DFT (PBE) gives AlPb2TaO6 (Pmm2) (remark: without LO-TO splitting) a highest-frequency Γ mode without LO–TO splitting of 702 cm⁻¹. optB88-vdW gives ε-FeSi (P213) (remark: without LO-TO splitting) a highest-frequency Γ mode without LO–TO splitting of 471 cm⁻¹. Experimentally, it has a highest zone-centre phonon of 436 cm⁻¹ (cubic B20, Raman scattering). MACE-MPA-0 (machine-learned potential) gives L10 PdZn (P4/mmm) (uniaxial strain ∥ [100]: -1%) (remark: without LO-TO splitting) a highest-frequency Γ mode without LO–TO splitting of 177 cm⁻¹. rigid-ion Morse (force field) gives Ba1 Ge2 Mg1 O8 Sr2 (P-3m1) (keeping the BaSr2MgSi2O8 lattice) (remark: without LO-TO splitting) a highest-frequency Γ mode without LO–TO splitting of 978 cm⁻¹. PET-MAD-S 1.6 (machine-learned potential) predicts that α-moly disilicide (remark: without LO-TO splitting) has a highest-frequency Γ mode without LO–TO splitting of 424 cm⁻¹. Experiment gives it a highest zone-centre phonon of 440 cm⁻¹ (Raman scattering). PET-OMAD-S (machine-learned potential) predicts that ordered Sn0.25Ge0.125Si0.625 (Cmm2) (remark: without LO-TO splitting) has a highest-frequency Γ mode without LO–TO splitting of 451 cm⁻¹. DFT (PBE) gives ordered Sn0.25Si0.75 (P-4m2) ((110) in-plane biaxial strain of +2%, no out-of-plane cell relaxation) (remark: without LO-TO splitting) a highest-frequency Γ mode without LO–TO splitting of 424 cm⁻¹. PET-MAD-S 1.6 (machine-learned potential) predicts that tungsten(VI) sulfide (WS3) (Pm-3m) (remark: without LO-TO splitting) has a highest-frequency Γ mode without LO–TO splitting of 356 cm⁻¹.